Computed values

## orthorhombic ZnCd₄SSe₄ (Imm2), [100], [010] shear strain component = +1.5%
DD-RSH-CAM results
calculated Eg (direct): 1.754 eV

## CdPb2S3 (Immm)
PET-OMat-S (machine-learned potential) results
minimum optical phonon frequency ω_min at the Γ point (imaginary modes negative): -51.09 1/cm

## trigonal Ta₃Ti₂CN₄ (P3m1)
SevenNet-l3i5 (machine-learned potential) results
C44: 115.7 GPa
νH: 0.270
speed of sound (longitudinal, polycrystalline): 6.630 km/s
transverse sound velocity vt of the polycrystalline aggregate: 3.722 km/s
Debye temperature (elastic): 560.0 K

## trigonal Ga₂AlPN₂ (P3m1)
PET-OMat-S (machine-learned potential) results
minimum optical phonon frequency ω_min at the Γ point (imaginary modes negative): 99.26 1/cm

## orthorhombic Rb₂Li₂TeSe (Imma), -1% [001] uniaxial strain
HSE06 hybrid DFT results
calculated band gap Eg: 3.1 eV

## cubic HfIr₃ (Pm3̄m)
PET-OMat-S (machine-learned potential) results
volume: 16 Å³/atom
experimental value: volume = 15.13 Å³/atom (diffraction)

## In4Ga2P3As3 (P3m1)
HSEsol results
calculated Eg (direct): 0.683 eV

## orthorhombic Ba₂CuO₃ (Immm)
r2SCAN-L results
calculated band gap Eg: 0.0 eV